First-principles data

* Tl2SiF6 in #225: DFT-PBEsol lowest Γ-point phonon frequency excluding acoustic modes (imaginary reported as negative) 42.19 cm^-1, ⟨ε_∞⟩ 2.665, orientationally averaged refractive index in the long-wavelength limit 1.633, signed birefringence (n_ε − n_ω) 0.000 [experiment: refractive index = 1.546 (powder, at 589 nm, grain immersion in white light)]
* LuYSi2O7 in #5: DFT-PBEsol lowest Γ-point phonon frequency excluding acoustic modes (imaginary reported as negative) 100.3 cm^-1